1. Na4H2O2BrCl [Pm]: hybrid DFT (HSE06) calculated lowest direct bandgap 4.889 eV
2. CdRhNiPb [F-43m]: DFT (LDA) formation energy from the elements 0.1 eV per atom
3. CuNiGe3O8 [Cm], -2.25% biaxial strain in the (100) plane: DFT (PBEsol) (remark: doubtful: two programs disagree under PBEsol) strain energy per atom 13.61 meV atom⁻¹
4. MoSiC2 [R3m]: DFT (r2SCAN) formation energy from the elements 0.2 eV per atom
5. Ga2Al2PAs3 [Fmm2], +1.5% biaxial strain in the (001) plane: r²SCAN+D4 calculated energy gap 1.5 eV
6. AgTi4SnC2 [P-6m2], on the lattice of MgTi4SnC2: DFT (r2SCAN) average distance from each atom to its closest neighbor 2.361 Å, mean distance between the silver site and the 12 closest atoms 3.093 Å
7. Pd2InAl [Fm-3m]: DFT (r2SCAN) electron mean free path at 300 K 11.38 nm
8. NaIn2Br3 [Immm]: r²SCAN+rVV10 V/N 32 Å³/atom
9. hcp elemental silver: DFT (PBEsol) V/N 17 Å³/atom; vs observed: volume = 17.81 Å³/atom (diffraction)
10. TlInCl3 [R3]: DFT (PBEsol) reciprocal of the direction-averaged inverse hole effective mass 1.104 mₑ, Voigt–Reuss–Hill shear modulus 4.42 GPa, VRH-averaged elastic modulus E 12.27 GPa, C11 28.77 GPa, C12 21.20 GPa
11. Si5C3Sn2 [Imm2]: AM05 (remark: doubtful: it includes the strain energy of another functional's geometry) formation energy from the elements 0.2 eV per atom
12. K2NbRuO6 [P4/mmm]: DFT (r2SCAN) formation energy from the elements -2.1 eV per atom
13. MgLu3O [Pmmm]: SevenNet-l3i5 (machine-learned potential) (remark: doubtful: it relaxed to a cell whose proportions differ from the given one's by over 8%) bulk elastic modulus 83 GPa
14. NaHClBr [Cm], +1.5% biaxial strain in the (100) plane, other dimensions held: DFT (PBEsol) calculated energy gap 4.5 eV
15. ScNbIn [I4mm]: rev-vdW-DF2 DOS within ~0.2 eV of EF 0.974 states/eV per atom, mean carrier speed at the Fermi energy 2.402 10⁵ m/s
16. Mg3NiSc4 [Im-3m]: BEEF-vdW V/N 21 Å³/atom